First-principles data

Q: What does LDA give for ordered AlTa<sub>0.5</sub>Nb<sub>0.5</sub>O<sub>4</sub> [I-4m2]?
A: The enthalpy of formation is -3.21 eV/atom.

Q: What does GGA-PBE give for the hafnium niobium nitride HfNbN<sub>2</sub> [P4/mmm] (on the lattice of HfVN2)?
A: The DOS within ~0.2 eV of E<sub>F</sub> is 0.412 states/eV per atom and the average v<sub>F</sub> is 8.648 10⁵ m/s.

Q: What does GGA-PBEsol give for TiMo intermetallic [Cmmm]?
A: The DOS within ~0.2 eV of E<sub>F</sub> is 1.136 states/eV per atom and the average v<sub>F</sub> is 4.678 10⁵ m/s.

Task: estimate the GGA-PBE result for the strontium aluminum zirconium oxide SrAl<sub>2</sub>ZrO<sub>6</sub> [P4/mmm].
Answer: volume 10.3 A^3/atom

Task: estimate the WC result for AgCu<sub>2</sub>Pt intermetallic [F-43m] (at 6 GPa).
Answer: DOS within ~0.2 eV of E<sub>F</sub> 0.304 states/eV per atom and average v<sub>F</sub> 8.268 10⁵ m/s

Task: estimate the MACE-MPA-0 (machine-learned potential) result for FeCo<sub>3</sub>PtNi<sub>3</sub> intermetallic [Pmm2] (+2.4% uniaxial strain along [010], other dimensions held).
Answer: E<sub>strained</sub> − E<sub>unstrained</sub> 7.422 meV atom⁻¹ and longitudinal stress in uniaxial tension (+) or compression (−) 8.124 GPa

Task: estimate the GGA-PBEsol result for CaFe2PAs [I4mm] (-3% uniaxial strain along [100]).
Answer: volume 14.8 A^3/atom

As measured, unstrained NbN (Fm-3m) has a band gap of 0 eV (a metal, no gap).
Q: What does GGA-PBE give for WC-type NbN [P-6m2] (-0.5% biaxial strain in the (0001) plane)?
A: The theoretical band gap is 0.00 eV.

Q: What does GGA-PBE give for ordered Ga<sub>0.5</sub>Al<sub>0.5</sub>N [P3m1] (+2% biaxial strain in the (11-20) plane)?
A: The volume is 11.8 A^3/atom.

Q: What does GGA-PBEsol give for the iron nickel oxide Fe<sub>2</sub>Ni<sub>2</sub>O [Cmmm] (+0.75% uniaxial strain along [001])?
A: The DOS within ~0.2 eV of E<sub>F</sub> is 0.713 states/eV per atom, the electron spin polarization in an energy window around E<sub>F</sub> is -54.85 %, the largest local magnetic moment (spin contribution) is 2.906 μB, the E<sub>strained</sub> − E<sub>unstrained</sub> is 0.323 meV atom⁻¹ and the longitudinal stress in uniaxial tension (+) or compression (−) is 1.402 GPa.

In experiments on unstrained Ge2Sb2Te5 (hexagonal, P-3m1), the optical gap is 0.5 eV.
Task: estimate the LDA result for trigonal Ge<sub>2</sub>Sb<sub>2</sub>Te<sub>5</sub> (+5.4% shear strain between [11-20] and [0001]) (remark: doubtful: the k-points may have missed a band edge, or a crossing of bands).
Answer: theoretical band gap 0.23 eV

Q: What does MACE-MPA-0 (machine-learned potential) give for Pb4SSeTe2 [P2/m]?
A: The isotropic shear modulus μ (Hill approximation) is 21.54 GPa and the Young's modulus (Voigt–Reuss–Hill average) is 55.11 GPa.

Q: What does r²SCAN+rVV10 give for the tantalum phosphide TaP [P-6m2]?
A: The DOS within ~0.2 eV of E<sub>F</sub> is 0.141 states/eV per atom.

Task: estimate the SevenNet-0 (machine-learned potential) result for the iron cobalt fluoride FeCoF<sub>4</sub> [Cmmm].
Answer: isotropic shear modulus μ (Hill approximation) 23.33 GPa and Young's modulus (Voigt–Reuss–Hill average) 64.73 GPa

Q: What does SevenNet-0 (machine-learned potential) give for ScZrCo<sub>4</sub> intermetallic [F-43m]?
A: The isotropic shear modulus μ (Hill approximation) is 41.86 GPa, the Young's modulus (Voigt–Reuss–Hill average) is 114.7 GPa, the elastic modulus C<sub>11</sub> is 188.4 GPa, the elastic modulus C<sub>12</sub> is 125.8 GPa and the elastic modulus C<sub>44</sub> is 50.82 GPa.

Q: What does GGA-PBEsol give for the vanadium chromium oxide VCr<sub>2</sub>O<sub>6</sub> [P4<sub>2</sub>/mnm]?
A: The lattice parameter along the a axis is 4.457 Å, the lattice parameter c is 8.562 Å, the mass density is 4.900 g cm⁻³ and the mean nearest-neighbour (NN) spacing is 1.881 Å.

Task: estimate the PBE+U result for Gd<sub>3</sub>Zn<sub>6</sub>Ga<sub>2</sub> intermetallic [I4mm].
Answer: volume 19.5 A^3/atom

Q: What does GGA-PBEsol give for V<sub>3</sub>Sb<sub>2</sub>Se<sub>3</sub> [P-62m]?
A: The total magnetic moment per atom is 0.45 μB/atom.

Task: estimate the GGA-PBE result for a sheet of NbS2 (+1% biaxial strain in its plane) (remark: without LO-TO splitting).
Answer: maximum zone-center phonon frequency (no LO-TO splitting) 373 1/cm

Task: estimate the GGA-PBEsol result for ordered In<sub>0.875</sub>Ga<sub>0.125</sub>As<sub>0.75</sub>Sb<sub>0.25</sub> [Pm] (+1.6% biaxial strain in the (100) plane, other dimensions held).
Answer: E<sub>strained</sub> − E<sub>unstrained</sub> 5.482 meV atom⁻¹ and mean biaxial stress (tension positive) 1.857 GPa

Task: estimate the PET-MAD-S 1.6 (machine-learned potential) result for ordered Zr<sub>0.25</sub>Ti<sub>0.75</sub>N [Cmmm] (-0.8% biaxial strain in the (001) plane).
Answer: volume 10.1 A^3/atom

Q: What does PBE+U give for the europium ruthenium antimonide EuRu<sub>4</sub>Sb<sub>12</sub> [Im-3]?
A: The largest local magnetic moment (spin contribution) is 6.740 μB.

Q: What does r²SCAN give for the tantalum tungsten molybdenum sulfide TaWMo<sub>2</sub>S<sub>8</sub> [P3m1] (remark: doubtful)?
A: The DOS within ~0.4 eV of E<sub>F</sub> is 0.166 states/eV per atom.

Task: estimate the GGA-PBEsol result for TiTaNbCo<sub>9</sub> intermetallic [P4mm] (+2.4% biaxial strain in the (001) plane).
Answer: out-of-plane strain normal to (001) -2.380 %